r²SCAN gives F1 O1 Y1 (P2$_{1}$/c, monoclinic) a volume of 14.2 Å³ per atom. As measured, F1 O1 Y1 (R-3m) has a volume of 13.10 Å³/atom (diffraction).